First-principles data

crystal & symmetry & observed & functional & result \\
\hline
Li$_3$Ni$_5$Si$_2$ & R$\bar{3}$m & - & r²SCAN & calculated electronic band gap 0.00 eV \\
Ba$_3$La$_4$Bi$_6$ & R3 & - & GGA-PBE & magnetic moment per atom 0.00 μ_B/atom \\
rock-salt YN & Fm$\bar{3}$m & density 5.89 g/cm³ (X-ray density), cohesive energy 1197 kJ/mol (heats of formation) & r²SCAN & calculated density 5.82 g/cm^3; signed distance to the hull of all other phases (positive above) -334 meV atom⁻¹; cohesive energy (E$_{coh}$) 6.41 eV/atom \\
Ba$_2$YVO$_6$ & Cmc2$_1$ & - & r²SCAN & magnetic moment per atom 0.00 μ_B/atom \\
PtPoO$_4$ & P2$_1$/m & - & r2SCAN+rVV10 & V/N 14.5 Å3/atom \\
CsCaSb & P4/nmm & - & r2SCANh & magnetic moment per atom 0.00 μ_B/atom \\
NbFeB & P-62m & volume 11.22 Å³/atom (diffraction) & GGA-PBE & V/N 11.1 Å3/atom \\
NaMgMn$_2$Te$_4$ & I$\bar{4}$ & - & GGA-PBE & magnetic moment per atom 1.12 μ_B/atom \\
Li$_2$HfCl$_4$F$_2$ & I4/mmm & - & a learned potential, harmonic, on a structure that the potential relaxed and DFT didn't & minimum optical mode frequency at Γ from a machine-learning force field (MLFF, imaginary modes negative) 30 cm^-1; highest zone-centre mode wavenumber from an ML force field neglecting LO/TO splitting 444 cm^-1; MLIP-predicted frequency of the softest cell-doubling mode (negative for an unstable mode) 15 cm^-1; most negative phonon frequency (MLIP, 0 if no imaginary modes) 0 cm^-1; MLIP maximum phonon frequency 623 cm^-1; average vibrational frequency calculated with a machine-learned force field 229 cm^-1 \\
HfO2 & P4/nmm & HfO2 (phase not stated): band gap 5.8 eV (approximate value) & HSE & calculated electronic band gap 4.49 eV \\
HfMnCo$_2$H & Immm & - & r²SCAN & maximum atomic magnetic moment μ$_{max}$ 3.48 μB; magnetisation μ$_{0M}$ 1.20 T; abs((N_↑ − N_↓)/(N_↑ + N_↓)) at E$_F$ 83 %; energy by which FM order is favored over the best competing order 88 meV per magnetic atom \\
LaRuSi & P4/nmm & - & r²SCAN & calculated density 6.86 g/cm^3; signed distance to the hull of all other phases (positive above) -38 meV atom⁻¹; cohesive energy (E$_{coh}$) 5.81 eV/atom; total density of states (TDOS) at E$_F$ 0.73 per eV per atom \\
Sc3SiN & Pm-3m & - & GGA-PBE & magnetic moment per atom 0.00 μ_B/atom \\
Ti$_3$ReFe$_4$ & Im$\bar{3}$m & - & LDA & formation energy per atom -0.26 eV/atom \\
NiF$_4$ & C2/m & - & r²SCAN & magnetic moment per atom 0.20 μ_B/atom \\
RbFeAs & P4/nmm & - & r2SCAN+rVV10 & maximum atomic magnetic moment μ$_{max}$ 3.03 μB; magnetisation μ$_{0M}$ 0.00 T; energy by which FM order is favored over the best competing order -328.6 meV per magnetic atom \\